Formula	Symmetry	Case	expt.	Theory	Result
Sc₅Pb₃	P6₃/mcm	-	volume = 23.90 Å³/atom (diffraction)	vdW-DF-cx	average volume per atom 24 Å^3/atom
stannite copper cobalt tin sulfide	-	on the r2SCAN structure	-	LAK	computed VBM–CBM gap 0.9 eV